triclinic Mn1 O4 W1 (P-1), cell parameters taken from CuWO4
functional: r²SCAN
frequency of the lowest Γ-point optical mode (negative values denote imaginary frequencies): 86.32 1/cm

cubic Ni1 Pd1 Sb1 (F-43m)
functional: MACE-MPA-0 (machine-learned potential)
frequency of the lowest Γ-point optical mode (negative values denote imaginary frequencies): 112.0 1/cm

hexagonal Co5 Cr1 (P-62m), cell parameters taken from CrIr5
functional: GGA-PBEsol
remark: doubtful
frequency of the lowest Γ-point optical mode (negative values denote imaginary frequencies): 90.50 1/cm

full-Heusler LuPd2Sn
functional: r²SCAN
frequency of the lowest Γ-point optical mode (negative values denote imaginary frequencies): 73.52 1/cm
e-ph coupling constant: 0.842
300 K electron mean free path: 4.216 nm
lab value: electron–phonon coupling constant 0.58 (polycrystal, by McMillan's formula, inverted McMillan formula from Tc and the Debye temperature)

trigonal Au1 S2 Sc1 (P3m1)
functional: r2SCAN+D3(BJ)-ATM
frequency of the lowest Γ-point optical mode (negative values denote imaginary frequencies): -77.62 1/cm
average electronic part of the relative permittivity: 9.639
static refractive index n(0) averaged over directions: 3.105

hexagonal P1 Pd1 Sr1 (P63/mmc)
functional: PET-OMAD-S (machine-learned potential)
frequency of the lowest Γ-point optical mode (negative values denote imaginary frequencies): 72.87 1/cm

monoclinic Mg1 Ni4 Sb1 (C2/m)
functional: GGA-PBEsol
frequency of the lowest Γ-point optical mode (negative values denote imaginary frequencies): -44.70 1/cm

trigonal C5 Ge1 Si6 (P31m), strained +3% in shear between [1-100] and [0001]
functional: GGA-PBEsol
frequency of the lowest Γ-point optical mode (negative values denote imaginary frequencies): 175.8 1/cm

rhombohedral Hg1 S1 Te4 Zn4 (R3m), under uniaxial strain of +1% in the [1-100] direction, other dimensions fixed
functional: r²SCAN
frequency of the lowest Γ-point optical mode (negative values denote imaginary frequencies): 19.54 1/cm

Y2O2S (P-3m1), on the lattice of Bi2O2S
functional: MACE-MPA-0 (machine-learned potential)
frequency of the lowest Γ-point optical mode (negative values denote imaginary frequencies): 109.0 1/cm

β-PtO2 (Pnnm), -1.5% uniaxial strain along [001]
functional: GGA-PBEsol
frequency of the lowest Γ-point optical mode (negative values denote imaginary frequencies): 178.9 1/cm

tetragonal As1 B2 N1 (P-4m2)
functional: GGA-PBEsol
frequency of the lowest Γ-point optical mode (negative values denote imaginary frequencies): 305.7 1/cm

orthorhombic C1 N1 Nb2 Ru2 (Imm2)
functional: PET-OMAD-S (machine-learned potential)
frequency of the lowest Γ-point optical mode (negative values denote imaginary frequencies): 58.38 1/cm

Al4PN2Sb (Pm)
functional: SevenNet-0 (machine-learned potential)
frequency of the lowest Γ-point optical mode (negative values denote imaginary frequencies): 73.84 1/cm

orthorhombic Ni2 Pd1 Pt1 V2 (Pmm2)
functional: r²SCAN
frequency of the lowest Γ-point optical mode (negative values denote imaginary frequencies): 77.63 1/cm

alpha′-Ag3In, -0.5% uniaxial deformation along [111]
functional: GGA-PBEsol
remark: doubtful: the k-mesh, or the interpolation on it, may be too coarse
frequency of the lowest Γ-point optical mode (negative values denote imaginary frequencies): 97.14 1/cm

tetragonal Br1 I1 P2 Zn4 (I-4)
functional: PET-OMAD-S (machine-learned potential)
frequency of the lowest Γ-point optical mode (negative values denote imaginary frequencies): 42.14 1/cm

rhombohedral Ca2 Cd1 Rh3 (R-3m), cell parameters taken from Ca2Rh3Zn
functional: GGA-PBEsol
frequency of the lowest Γ-point optical mode (negative values denote imaginary frequencies): 72.54 1/cm

tetragonal Sn1 Te4 Zn3 (I-42m)
functional: r²SCAN
frequency of the lowest Γ-point optical mode (negative values denote imaginary frequencies): 28.74 1/cm

monoclinic ordered ReS1.5Te0.5 (Pm)
functional: HSE06+D3(BJ)
frequency of the lowest Γ-point optical mode (negative values denote imaginary frequencies): 115.2 1/cm

trigonal Al1 Ga2 Pt2 (P-3m1)
functional: PET-OMat-S (machine-learned potential)
frequency of the lowest Γ-point optical mode (negative values denote imaginary frequencies): 89.50 1/cm

trigonal La1 Mg1 Ni2 P2 (P-3m1), (11-20) biaxial strain, ε = -1%
functional: HSE
frequency of the lowest Γ-point optical mode (negative values denote imaginary frequencies): 119.7 1/cm

rhombohedral I3 Sc1 (R-3), +3% equibiaxial strain in (0001), other strain components zero
functional: PET-OMat-S+D3(BJ) (machine-learned potential)
frequency of the lowest Γ-point optical mode (negative values denote imaginary frequencies): 40.00 1/cm

L12 MnNi3 (Pm-3m), (001) biaxial strain, ε = -0.8%
functional: HSE12s
frequency of the lowest Γ-point optical mode (negative values denote imaginary frequencies): 160.4 1/cm